With PBE, we obtain for cesium rhodium phosphide (CsRhP) (P4/nmm, tetragonal) a magnetic moment of 0.00 Bohr magnetons per atom.

With r²SCAN, we obtain for Ni5ZnGaGe (Pmm2) a B0 of 191 GPa.

With PBE, we obtain for TaVRu2 intermetallic (P4/mmm, tetragonal) a ΔHf of -0.24 eV per atom.

With HSE06, we obtain for Ca2PbMoO6 (Cmcm) a theoretical VBM–CBM gap of 2.88 eV.

Calculations on bismuth manganese oxide (BiMnO3) (R3c, rhombohedral) with r²SCAN yield a ΔHf of -1.67 eV per atom.

With r²SCAN, we obtain for K2CoSiO4 (I-4, tetragonal) an average volume per atom of 14.3 Å^3/atom.

Calculations on tantalum hydride (TaH2) (Fm-3m, cubic) with r²SCAN yield a mass per unit volume of 13.24 g/cm³, a cohesive energy of 4.32 eV per atom and a N(EF) of 0.34 per eV per atom.

With r2SCAN+U, we obtain for cesium cobalt iron oxide (Cs3CoFeO5) (C2221, orthorhombic) a max. atomic moment of 3.63 Bohr magnetons, a saturation magnetization of 0.00 T and a lowest energy among non-FM spin configurations, referenced to FM of -290 meV per magnetic atom.

Calculations on Cu2AlBS4 (Pmn21, orthorhombic) with DD-r2SCANH with spin-orbit coupling yield a difference between the lowest direct and fundamental band gaps (E_dir − Eg) in DD-r2SCANH of 0.11 eV.

Calculations on Lu3InO6 (R3) with r²SCAN yield a magnetic moment of 0.00 Bohr magnetons per atom.

Calculations on Li2SiS3 (P42/mnm) with r²SCAN yield a magnetic moment of 0.00 Bohr magnetons per atom.

Calculations on Au2Be intermetallic (I4/mmm, tetragonal) with r²SCAN yield an average volume per atom of 14.3 Å^3/atom.

Calculations on strontium manganese rhodium arsenide (Sr3Mn4Rh2As6) (I4/mmm, tetragonal) with r²SCAN yield a ΔHf of -0.91 eV per atom.

With HSE06, we obtain for CsClO3 (R3m, rhombohedral) an average volume per atom of 20.9 Å^3/atom. In experiments on CsClO3 (R3m), the volume is 19.67 Å³/atom (298 K, diffraction).

Calculations on cesium strontium chloride (Cs3Sr2Cl7) (I4/mmm, tetragonal) with HSE06 yield an average volume per atom of 38.7 Å^3/atom.

Calculations on LiBC (F-43m, cubic) with HSE06 yield a theoretical smallest direct gap of 4.95 eV.